Computed values

When RuNiCo2 in No. 123 is calculated with PBEsol, the average volume per atom is 11.1 Å³ per atom. When tetragonal lanthanum oxide chloride (+3% biaxial strain parallel to (100)) is calculated with PBE, the average volume per atom is 20.6 Å³ per atom. Measurements on unstrained LaOCl (P4/nmm) find a volume of 19.46 Å³/atom (diffraction). We ran SevenNet-l3i5 (machine-learned potential) on In3GaP2As2 in No. 160 and found that its average volume per atom is 26.6 Å³ per atom. We ran MACE-MPA-0+D3(BJ) (machine-learned potential) on GaAlSeS in No. 156 (-1.2% biaxial strain parallel to (0001)) and found that its average volume per atom is 22.9 Å³ per atom. We ran SevenNet-0 (machine-learned potential) on Ti2NbAlC2 in No. 156 (at 3 gigapascals) and found that its average volume per atom is 12.9 Å³ per atom. When Hf3ZrC2N2 in I4/mmm (-1.5% biaxial strain in the (001) plane) is calculated with SevenNet-0 (machine-learned potential), the average volume per atom is 12.0 Å³ per atom. When SrAl2TiO6 in P4/mmm is calculated with rigid-ion Morse (force field), the average volume per atom is 10.4 Å³ per atom. We ran PET-OMat-S (machine-learned potential) on Ca3Hg3As2P in P-6 and found that its average volume per atom is 24.1 Å³ per atom. When monoclinic disodium carbonate (+1.5% biaxial strain parallel to (001)) is calculated with PBEsol, the average volume per atom is 11.6 Å³ per atom. As measured, unstrained Na2CO3 (C2/m) has a volume of 11.56 Å³/atom (295 K, diffraction). We ran MACE-MPA-0 (machine-learned potential) on SmCo2Ge2 in I4/mmm (-2.4% biaxial strain in the (001) plane) and found that its average volume per atom is 16.0 Å³ per atom. We ran PBEsol on hcp elemental ruthenium and found that its average volume per atom is 13.3 Å³ per atom. As measured, Ru (P63/mmc) has a volume of 13.57 Å³/atom (diffraction). When W4Se7Te in No. 156 (-2.4% biaxial strain parallel to (0001)) is calculated with PET-MAD-S 1.6+D3(BJ) (machine-learned potential), the average volume per atom is 20.5 Å³ per atom. When Sb2STe2 in No. 160 (+0.75% biaxial strain parallel to (0001)) is calculated with PBE+D3(BJ), the average volume per atom is 28.6 Å³ per atom. When MoRe in Cmm2 (at 3 GPa) is calculated with PBE, the average volume per atom is 15.3 Å³ per atom. We ran MACE-MPA-0+D3(BJ) (machine-learned potential) on HfSi3O8 in No. 71 and found that its average volume per atom is 9.0 Å³ per atom. We ran MACE-MPA-0 (machine-learned potential) on ZnHgSSe in No. 160 (uniaxial strain ε = -1% along [11-20]) and found that its average volume per atom is 25.2 Å³ per atom. We ran PBE on delafossite silver indium oxide and found that its average volume per atom is 15.4 Å³ per atom. Experiment gives AgInO2 (R-3m) a volume of 14.63 Å³/atom (diffraction). We ran PET-OMat-S (machine-learned potential) on ε-tantalum(III) nitride in No. 189 (+3% biaxial strain parallel to (0001)) and found that its average volume per atom is 12.1 Å³ per atom. When unstrained TaN (P-62m) is measured, the volume is 11.34 Å³/atom (diffraction). We ran PBE+U on RbYCrO4 in No. 129 and found that its average volume per atom is 14.1 Å³ per atom. We ran SevenNet-l3i5 (machine-learned potential) on PdCu2 in P-3m1 and found that its average volume per atom is 13.3 Å³ per atom. When Hf3ZrN4 in No. 44 is calculated with PBE, the average volume per atom is 11.8 Å³ per atom. We ran rev-vdW-DF2 on rhenium(VI) chloride in No. 148 and found that its average volume per atom is 23.6 Å³ per atom. We ran PW91 on tetragonal PbTiO3 in P4mm (remark: doubtful: it relaxed to a cell whose proportions differ from the given one's by over 8%) and found that its average volume per atom is 13.9 Å³ per atom. When it is measured, the volume is 12.68 Å³/atom (298 K, diffraction). We ran PBEsol on AuBiS2 in No. 187 (remark: doubtful) and found that its average volume per atom is 27.5 Å³ per atom. When RuVCN in P63mc is calculated with PBEsol, the average volume per atom is 9.3 Å³ per atom. We ran RPBE on Mg3ZnO4 in No. 65 and found that its average volume per atom is 10.1 Å³ per atom. We ran optB88-vdW on WReTe4 in Pm and found that its average volume per atom is 27.3 Å³ per atom. When ilmenite-type potassium metaantimonate is calculated with MACE-MPA-0 (machine-learned potential), the average volume per atom is 16.0 Å³ per atom. As measured, it has a volume of 15.11 Å³/atom (diffraction). We ran PBE on Fe2RhNi in No. 123 (uniaxial strain ε = +0.75% along [001]) and found that its average volume per atom is 12.6 Å³ per atom. When HfZr2TiSe8 in No. 111 is calculated with WC, the average volume per atom is 22.8 Å³ per atom. We ran PBE on ZrTiMn in No. 74 and found that its average volume per atom is 16.5 Å³ per atom. When Si3Ge5 in P-43m (+1% biaxial strain in the (001) plane) is calculated with GFN1-xTB (tight binding), the average volume per atom is 23.7 Å³ per atom.